First-principles data

At the PET-OMAD-S (machine-learned potential) level, NiAu2O4 [I41/a] shows a shear modulus (Hill average) of 53.35 GPa, a Young's modulus (Hill average) of 143.1 GPa, an elastic constant C11 of 279.6 GPa, an elastic constant C12 of 108.0 GPa, an elastic constant C13 of 99.44 GPa and an elastic constant C33 of 199.7 GPa.
At the PET-OMat-S+D3(BJ) (machine-learned potential) level, WMoS₃Se [P3m1] (biaxially strained by +2.4% in the (0001) plane, cell otherwise fixed) shows an energy relative to the unstrained cell of 16.18 meV/atom and a mean in-plane stress, positive in tension of 5.750 GPa.
At the Stillinger-Weber (force field) level, ordered Cd₀.₇₅Zn₀.₂₅Te [P3m1] shows a shear modulus (Hill average) of 20.02 GPa, a Young's modulus (Hill average) of 52.41 GPa, an elastic constant C11 of 77.23 GPa, an elastic constant C12 of 33.90 GPa, an elastic constant C13 of 29.00 GPa and an elastic constant C33 of 73.57 GPa.
At the PET-OMat-S (machine-learned potential) level, fluorite-type cobalt disilicide [Fm-3m] (-2% (001) biaxial strain) (remark: without LO-TO splitting) shows a highest zone-center phonon frequency of 342 cm⁻¹.
At the r²SCAN level, AlB₃N₄ [Imm2] (remark: doubtful: it includes the strain energy of another functional's geometry) shows a formation energy of -0.94 eV per atom.
According to PBE, simple cubic bismuth [Pm-3m] has a volume of 35.1 Å³ per atom. In the lab, Bi (R-3m) shows a volume of 35.38 Å³/atom (diffraction).
At the r²SCAN level, CuNi [P-6m2] (with the lattice vectors of PdNi) (remark: doubtful) shows a density of states within about 0.2 eV of the Fermi level of 0.956 states/eV per atom and a spin polarisation near the Fermi level of -60.64 %.
According to BLYP+D3, Cd₂ZnTe₃ [Cm] has a formation energy of -0.42 eV per atom.
At the PBEsol level, Ru₂NiCu₂ [Immm] shows a density of 10.64 g/cm³, a mean distance to the nearest neighbour of 2.472 Å, a lattice constant a of 2.646 Å, a lattice constant b of 3.591 Å, a lattice constant c of 12.74 Å and a mean distance from the Ru site to its 12 nearest neighbours of 2.597 Å.
According to GLLB-SC, beta-GaAlO₃ [C2/m] has a mean electron effective mass of 0.38 electron masses.
At the LAK level, CdZnSeTe [P3m1] (+1.5% (11-20) biaxial strain) shows a calculated smallest direct gap of 1.228 eV.
According to MACE-MPA-0 (machine-learned potential), SrIn₂As₂ [P6₃/mmc] (uniaxially strained by -3.6% along [11-20]) has a lowest optical phonon at the zone centre (negative if imaginary) of 30.93 cm⁻¹.
At the MACE-MPA-0 (machine-learned potential) level, scheelite-type potassium pertechnetate [I4₁/a] (pressurized to 9 GPa) shows a lowest optical phonon at the zone centre (negative if imaginary) of 76.64 cm⁻¹.
According to SCAN, PbTaO₃ [Pm-3m] (pressurized to 20 GPa) has a calculated band gap of 0.00 eV.
At the PBE level, ordered Sc₀.₅Ga₀.₅N [R3m] shows a density of 4.467 g/cm³, a mean distance to the nearest neighbour of 2.011 Å, a lattice constant a of 3.343 Å, a lattice constant c of 16.44 Å and a mean distance from the Sc site to its 4 nearest neighbours of 2.082 Å.
At the r²SCAN level, lead titanate [P4mm] (+2.4% (001) biaxial strain) shows a volume of 12.7 Å³ per atom. In the lab, unstrained PbTiO3 (P4mm) shows a volume of 12.63 Å³/atom (diffraction).
According to PBEsol, Ba2ZrTiO6 [P4/mmm] has a formation energy of -3.29 eV per atom.
At the MACE-MPA-0 (machine-learned potential) level, RuPt₂NiSi₄ [Pm] shows a bulk modulus of 189 GPa.
According to r²SCAN, RuCrCN [P63mc] has a volume of 9.2 Å³ per atom.
According to GW (G0W0 from PBE), cubic double perovskite BYNO has a calculated band gap of 4.38 eV. In the lab, Ba2YNbO6 (Fm-3m) shows a band gap of 3.8 eV (powder, diffuse reflectance).
According to PBEsol, orthorhombic nickel monosilicide [Pnma] (-1% (001) biaxial strain) has a volume of 11.7 Å³ per atom. Experimentally, unstrained NiSi (Pnma) has a volume of 12.10 Å³/atom (diffraction).
At the PBE+rVV10L level, a sheet of In8Te2Se5S shows an electron affinity of 4.22 eV.
At the Stillinger-Weber (force field) level, ordered ZnS₀.₅Se₀.₅ [P3m1] (pressurized to 3 GPa) shows a volume of 20.6 Å³ per atom.
According to PBEsol, SRO [I4/mcm] (pressurized to 5 GPa) has a net magnetic moment of 0.31 μB per atom. In experiments on SrRuO3 (perovskite) at ambient pressure, the saturation moment per atom is 0.32 μB (approximate, ground state).